First-principles data

According to DFT (r2SCAN), Pb₂FeMoO₆ in No. 12 has a largest spin moment on one atom of 3.990 μB.

At the rSCAN level, CaMnN2 in P63/mmc (spins ferromagnetic) shows a largest spin moment on one atom of 3.045 μB.

At the PBE+U level, Cr$_{4}$Pb$_{2}$O$_{9}$F$_{2}$ in C2/m, #12 shows a largest spin moment on one atom of 2.460 μB.

At the PBE+U level, MgGd$_{4}$Ga$_{12}$ in Im$\bar{3}$m, #229 shows a largest spin moment on one atom of 6.930 μB.

At the DFT (r2SCAN) level, K3CrO3 in I-43m shows a largest spin moment on one atom of 2.710 μB.

According to mBJ, monoclinic nickel tungstate (+1.5% biaxial strain in the (001) plane, other dimensions held) has a largest spin moment on one atom of 1.812 μB. In experiments on unstrained NiWO4 (P2/c), the ordered moment is 2.25 μB (single crystal, for Ni, single-crystal neutron diffraction).

At the LAK level, HfVTi$_{2}$O$_{8}$ in Cmm2, #35 shows a largest spin moment on one atom of 0.970 μB.

According to PBE+D3(BJ), WReSe$_{2}$Te$_{2}$ in P$\bar{6}$m2, #187 (remark: doubtful) has a largest spin moment on one atom of 0.002 μB.